Computed values

Task: estimate the OFR2 result for gamma′-AlNi3 (Pm-3m).
Answer: volume 10.9 Å³ per atom

Q: What does HSE06 hybrid DFT give for ZrSnCl6 (R-3) (+0.8% uniaxial strain along [0001])?
A: The volume is 29.3 Å³ per atom.

Task: estimate the PET-MAD-S 1.6 (machine-learned potential) result for ZnAu4In3 (P4/mmm).
Answer: volume 19.0 Å³ per atom

Q: What does r2SCAN meta-GGA give for In6P3AsSb2 (P3m1)?
A: The volume is 29.2 Å³ per atom.

Q: What does DFT (PBEsol) give for MoHgO4 (C2/c) (+1.6% uniaxial strain along [100])?
A: The volume is 13.6 Å³ per atom.
As measured, unstrained MoHgO4 (C2/c) has a volume of 13.58 Å³/atom (diffraction).

Task: estimate the vdW-DF2 result for InSb3SeTe5 (R3m).
Answer: volume 36.4 Å³ per atom

Task: estimate the HSE06 hybrid DFT result for SrSe (R3m).
Answer: volume 31.1 Å³ per atom
Experiment gives SrSe (Fm-3m) a volume of 30.23 Å³/atom (diffraction).

Task: estimate the DFT-LDA result for Sc2Y4C3 (C2/m).
Answer: volume 20.0 Å³ per atom

Task: estimate the r2SCAN meta-GGA result for ordered BaZn0.75Hg0.25As (P1).
Answer: volume 29.2 Å³ per atom

Task: estimate the vdW-DF-cx result for SrSc2ZrO6 (P-3m1).
Answer: volume 13.6 Å³ per atom

Task: estimate the r2SCAN meta-GGA result for SnIrCoTi (I-4m2).
Answer: volume 14.8 Å³ per atom

Q: What does vdW-DF-cx give for W3V2 (R-3m)?
A: The volume is 14.8 Å³ per atom.

Q: What does r2SCAN+D3(BJ) give for ordered In0.5Al0.5P (P-4m2) (at 0.5 GPa)?
A: The volume is 22.5 Å³ per atom.

Q: What does DFT-LDA give for CaF2-type FeSi2 (+2.4% biaxial strain in the (001) plane)?
A: The volume is 12.7 Å³ per atom.
In experiments on unstrained FeSi2 (P4/mmm), the volume is 12.47 Å³/atom (diffraction).

Q: What does r2SCAN+D3(BJ) give for Cs2NaAlBrF5 (I4mm)?
A: The volume is 19.9 Å³ per atom.

Q: What does HSE06+D3 give for ScLuS2Cl2 (Pmm2)?
A: The volume is 25.1 Å³ per atom.

Q: What does DFT (PBEsol) give for TaNbAsBi (Pmm2)?
A: The volume is 19.8 Å³ per atom.

Task: estimate the PBEsol+D3 result for AlGa2BAs4 (I-42m).
Answer: volume 20.2 Å³ per atom

Task: estimate the PET-OMAD-S (machine-learned potential) result for ordered Ba0.5Sr0.5HfO3 (R3).
Answer: volume 15.1 Å³ per atom

Task: estimate the PET-OMat-S (machine-learned potential) result for InNbMg2 (P4/mmm).
Answer: volume 19.7 Å³ per atom

Q: What does HSE06 hybrid DFT give for ordered Hg0.8Zn0.2S (I-4m2) (+1% uniaxial strain along [100])?
A: The volume is 24.7 Å³ per atom.

Q: What does r2SCAN meta-GGA give for Sn4CuPd2 (R-3m)?
A: The volume is 20.8 Å³ per atom.

Q: What does DFT (PBEsol) give for GaAlSb2 (P3m1) (+2% uniaxial strain along [0001])?
A: The volume is 29.1 Å³ per atom.

Q: What does PET-OMAD-S (machine-learned potential) give for BeLi2Si (F-43m)?
A: The volume is 11.6 Å³ per atom.

Q: What does r2SCAN meta-GGA give for Zr2LuN3 (P-3m1)?
A: The volume is 12.4 Å³ per atom.

Q: What does HSE06 hybrid DFT give for HfNb2Au9 (P-3m1)?
A: The volume is 18.1 Å³ per atom.

Task: estimate the DFT (PBEsol) result for ordered K1.5Na0.5N2Cl (Cm).
Answer: volume 21.4 Å³ per atom

Task: estimate the DFT-LDA result for rock-salt BaTe (Fm-3m).
Answer: volume 40.3 Å³ per atom
Experimentally, it has a volume of 42.62 Å³/atom (diffraction).

Q: What does HSE06 hybrid DFT give for Ag2BaSiSe4 (I-42m) (+1% biaxial strain in the (001) plane)?
A: The volume is 26.7 Å³ per atom.

Task: estimate the HSE06+D3 result for Sn3S2Se4 (P-3m1) (+1.5% biaxial strain in the (0001) plane).
Answer: volume 26.0 Å³ per atom

Task: estimate the DFT (PBEsol) result for SnNi2MnN (P4/mmm).
Answer: volume 11.5 Å³ per atom

Task: estimate the PET-OMAD-S (machine-learned potential) result for Ga3Al2P3N2 (R3m).
Answer: volume 16.3 Å³ per atom